Computed values

Mg₆NiAg₂ [P6̄2m, #189] by r2SCAN -> volume 18.5 Å³ per atom
Tl₄RhSbCl₁₂ [P4/mmm, #123] by r2SCAN+rVV10 -> volume 25.9 Å³ per atom
Gd₃Au₄Al₂ [C2/m, #12] by r2SCAN -> volume 21.6 Å³ per atom
Sc3FeGa5 [Amm2] by r2SCAN -> volume 17.2 Å³ per atom
CaIn₆Sn₅ [Immm, #71] by r2SCAN -> volume 26.8 Å³ per atom
C₁₃H₁₈O₆ [C2, #5] by r2SCAN+rVV10 -> volume 8.5 Å³ per atom
Ce₄UO₈S₂ [R3̄m, #166] by r2SCAN+rVV10 -> volume 16.0 Å³ per atom
CaLa₂Te₄ [P2/m, #10] by r2SCAN+rVV10 -> volume 37.7 Å³ per atom
La₂BeSb₄ [P4̄m2, #115] by r2SCAN+rVV10 -> volume 27.2 Å³ per atom
LaRhPtSb₂ [P4/nmm, #129] by r2SCAN -> volume 22.5 Å³ per atom
RbBeUS₄ [P2₁/m, #11] by r2SCAN -> volume 23.6 Å³ per atom
NdOs₄P₁₂ [Im3̄, #204] by r2SCAN -> volume 15.6 Å³ per atom
Rb₇GdFe₆O₂(PO₄)₈ [P1̄, #2] by r2SCAN+U -> volume 14.8 Å³ per atom
AgFe₂Br₈ [C2/m, #12] by r2SCAN+U+rVV10 -> volume 30.2 Å³ per atom
V2CrPt8 [C2/m] by r2SCAN -> volume 14.8 Å³ per atom
V2Ni9Al [P4/mmm] by r2SCAN -> volume 10.9 Å³ per atom
NbMn₂Co₃ [Cmmm, #65] by r2SCAN -> volume 12.8 Å³ per atom
Sr₂La₆Cu₇FeO₂₀ [Pm, #6] by r2SCAN+U -> volume 12.5 Å³ per atom
Mg2CuAu4In [R-3m] by r2SCAN -> volume 17.2 Å³ per atom
CoIrSb₆ [C2/m, #12] by r2SCAN -> volume 24.3 Å³ per atom
RbCdFeBr5 [C2/c] by r2SCAN+U+rVV10 -> volume 32.3 Å³ per atom
LaAg3Al2 [Cmmm] by r2SCAN -> volume 20.2 Å³ per atom [experiment: LaAg3Al2 (P6/mmm): volume = 20.21 Å³/atom (diffraction)]
Zr₃Ni₃PdAs₄ [Pm, #6] by r2SCAN -> volume 16.8 Å³ per atom
BaSbTeO₆ [P312, #149] by r2SCAN -> volume 16.4 Å³ per atom